As measured, GaN (P63mc) has a band gap of 3.4 eV (wurtzite, optical). wurtzite gallium nitride was studied in GW (G0W0@PBE), where its theoretical lowest direct bandgap equals 2.618 eV. Within DFT-PBE, ordered Mg0.5Cd0.5WO4 (space group P2, no. 3) is found to have an atomic volume of 12.1 A^3/atom.